Computed values

[HSE06] LuTaS4 (C2/c), +1.5% uniaxial strain along [001]: volume = 21.2 Å³/atom
[rev-vdW-DF2] Au4Mg3Sn (Im-3m, #229) (remark: doubtful: it includes the strain energy of another functional's geometry): energy of formation = -0.41 eV/atom
[HISS] Mg2O4V (C2/m, #12): largest spin moment on one atom = 0.854 μB
[PBEsol+D3(BJ)] CdTe, +4.5% uniaxial strain along [110]: volume = 33.4 Å³/atom; vs expt.: unstrained CdTe (F-43m): volume 34.01 Å³/atom (diffraction)
[DD-RSH-CAM] Ag2BeGeSeTe3 (P1, #1): calculated smallest direct gap = 1.414 eV
[PBEsol] CsAuSe (Cmcm): hole mass (harmonic mean over directions) = 0.751 m_e
[HSE06] AlCdY (P63/mmc, #194): elastic constant C33 = 89.59 GPa, elastic constant C44 = 55.81 GPa, Poisson's ratio (Hill average) = 0.200, longitudinal speed of sound in a polycrystal = 4.956 km/s, transverse speed of sound in a polycrystal = 3.034 km/s, elastic Debye temperature = 350.4 K
[PBEsol] AsBa4BrClRh (P2/m, #10): energy of formation = -1.37 eV/atom
[r2SCAN] AlGa3InN5 (R3m, #160), +0.8% biaxial strain in the (0001) plane: calculated smallest direct gap = 1.162 eV
[PET-OMat-S (machine-learned potential)] BeS2Zn (P-4m2, #115): energy of formation = -0.92 eV/atom
[r2SCAN] LaNbO4 (I41/a, #88), +0.8% biaxial strain in the (001) plane: lowest optical phonon at the zone centre (negative if imaginary) = 93.38 cm⁻¹, mean electronic relative permittivity = 4.318, long-wavelength refractive index (mean over directions) = 2.078, birefringence (extraordinary less ordinary index) = -0.054; vs expt.: unstrained LaNbO4 (fergusonite, C2/c): refractive index 2.187 (single crystal, greatest principal value)
[LDA] Se2Si (P3221, #154): lowest optical phonon at the zone centre (negative if imaginary) = 34.47 cm⁻¹, mean electronic relative permittivity = 8.666, long-wavelength refractive index (mean over directions) = 2.944, birefringence (extraordinary less ordinary index) = 0.337
[DD-RSH-CAM] Pb2S2SeSn2Te (Pm, #6), +2.4% uniaxial strain along [100]: calculated band gap = 0.91 eV
[rVV10] I6SnSr2 (C2/m, #12): volume = 44.0 Å³/atom
[PBEsol] Gd2O7Si2 (C2/m, #12), at 5 GPa: largest spin moment on one atom = 6.850 μB
[PBEsol] GeIrPdSi (P4mm, #99): lowest optical phonon at the zone centre (negative if imaginary) = -36.15 cm⁻¹
[PBEsol] Ag2In2S3Se (Pm, #6): energy of formation = -0.36 eV/atom
[PET-OMat-S (machine-learned potential)] CdHgS3SeZn2 (Amm2, #38), +1.5% biaxial strain in the (100) plane: volume = 24.5 Å³/atom
[HSE06] Ca3Al2Te6 (R3), -3% biaxial strain in the (0001) plane, other dimensions held: calculated band gap = 1.85 eV
[HSE06] Ga2Hf5N2Zr (Amm2, #38), on the lattice of ZrV5Ga2N2: density of states within about 0.2 eV of the Fermi level = 0.435 states/eV per atom
[PBEsol] Ta5Mo (P-3m1): volume = 17.2 Å³/atom
[r2SCAN+D3(BJ)] Bi4O2S2SeTe (Cm, #8): volume = 25.2 Å³/atom
[GFN1-xTB (tight binding)] beta-GaN: volume = 12.9 Å³/atom; vs expt.: GaN (P63mc): volume 11.52 Å³/atom (diffraction)
[HSE06+D3] Cl6HgPt (C2/m, #12): calculated smallest direct gap = 2.594 eV
[SevenNet-l3i5 (machine-learned potential)] AsZr2 (I4/mmm, #139), at 8 GPa: volume = 18.8 Å³/atom
[r2SCAN] Ag2AlInS3Se (P1, #1): volume = 23.7 Å³/atom
[SG4] CdHf4Rh (P4/mmm, #123): energy of formation = -0.36 eV/atom
[PET-OMat-S+D3(BJ) (machine-learned potential)] BaCa3O4 (P63/mmc, #194): volume = 15.9 Å³/atom
[LDA] Al4Ti3W (C2/m, #12): energy of formation = -0.33 eV/atom
[HISS] chalcopyrite CuGaSe2: volume = 21.8 Å³/atom; vs expt.: volume 21.76 Å³/atom (293 K, diffraction)
[r2SCAN] BrClF2PdRb2 (Amm2, #38): volume = 25.4 Å³/atom
[r2SCAN] La6LuO2Sc (Fm-3m, #225), +1% biaxial strain in the (001) plane (remark: without LO-TO splitting): top optical phonon = 317 cm-1